GaAl2N3 (Imm2), +2% biaxial strain in the (001) plane | HSE | theoretical E_gap 4.43 eV [expt.: GaAl2N3 (alloy, P63mc): band gap 4.87 eV (film, optical transmittance and reflectance)]
SiGeO4 (P1), at 6 GPa | GLLB-SC | theoretical direct band gap 7.836 eV
tetragonal Ta2Mo3 (I4/mmm) | GGA-PBEsol | ΔE_f -0.19 eV per atom
orthorhombic silicon(IV) oxide (Ibam) | r²SCAN | lowest optical phonon frequency at Γ (imaginary shown as negative) -45.26 cm-1 | mean high-frequency relative permittivity 2.343 | directionally averaged long-wavelength refractive index 1.531 [expt.: SiO2 (amorphous): electronic permittivity 2.15 (high-frequency dielectric constant); SiO2 (quartz): refractive index 1.544 (at 589 nm, uniaxial crystal)]
MgZr2Sn (I4/mmm) | r²SCAN | cell volume per atom 21.7 Å³ per atom
Ti2VCu (P42/mmc) | HSE | cell volume per atom 14.4 Å³ per atom
tetragonal YCuNiP2 (I-4m2) | GGA-PBEsol | lowest optical phonon frequency at Γ (imaginary shown as negative) 83.06 cm-1
rhombohedral PdPt2As2 (R-3m) | MS1 | density of states within about 0.2 eV of the Fermi energy 0.355 states/eV per atom
rhombohedral PbAlBHfSe6 (R3) | GGA-PBEsol (remark: doubtful) | hole eff. mass (directional harmonic avg.) 0.958 m_e
tetragonal AuZn4 (I4/mmm) | r2SCAN+SOC | density of states within about 0.2 eV of the Fermi energy 0.232 states/eV per atom
orthorhombic copper metastannate (Pnma) | SevenNet-l3i5 (machine-learned potential) | ΔE_f -1.04 eV per atom
rhombohedral YInSe3 (R3c) | r²SCAN | cell volume per atom 27.5 Å³ per atom
rhombohedral Ge7S2Se2Te3 (R-3m) | DFT-LDA (remark: doubtful: it includes the strain energy of another functional's geometry) | ΔE_f -0.25 eV per atom
monoclinic CuBSSe (Cc) | GGA-PBEsol (remark: without LO-TO splitting) | highest Γ-point phonon frequency 639 cm-1
cubic AuCu4In (F-43m) | r²SCAN | electron-phonon coupling strength λ 0.418 | electron mean free path λ (300 K) 10.31 nm
cubic Be4SeO3 (P-43m) | GGA-PBEsol (remark: doubtful) | ε_s 11.5
BaCaScTaO6 (F-43m) | TASK | electron band mass 0.61 m_e
Ca2AgMg (Amm2) | MS-PBEl | density of states within about 0.2 eV of the Fermi energy 0.704 states/eV per atom | average Fermi velocity 5.387 10⁵ m/s
K2PtS2 (Cmc21), at 3 GPa | GGA-PBEsol | theoretical direct band gap 1.751 eV
orthorhombic Y3SeP2 (Immm) | r²SCAN | density of states within about 0.2 eV of the Fermi energy 0.248 states/eV per atom | modulus of rigidity (Hill average) 61.44 GPa | polycrystalline Young's modulus (Hill) 149.7 GPa | polycrystalline Poisson's ratio ν (Hill average) 0.218 | aggregate compressional wave velocity V_P 5.923 km s⁻¹ | polycrystalline shear wave velocity 3.555 km s⁻¹
tetragonal Pt2Ag (I4/mmm) | r2SCAN+rVV10 | density of states within about 0.2 eV of the Fermi energy 1.113 states/eV per atom | average Fermi velocity 3.523 10⁵ m/s
hexagonal TiPdGe (P-62m), +3.6% biaxial strain in the (0001) plane, other dimensions held | r²SCAN | density of states within about 0.2 eV of the Fermi energy 0.411 states/eV per atom | E(ε) − E(0) 40.64 meV per atom | direction-averaged in-plane stress σ_ip (positive for tension) 10.72 GPa
antifluorite magnesium methanide, +1.5% biaxial strain in the (001) plane | vdW-DF3-opt1 (remark: without LO-TO splitting) | highest Γ-point phonon frequency 384 cm-1
CdSO4 (Cmcm), on the lattice of CaSO4 | r2SCAN+D4 | theoretical E_gap 3.74 eV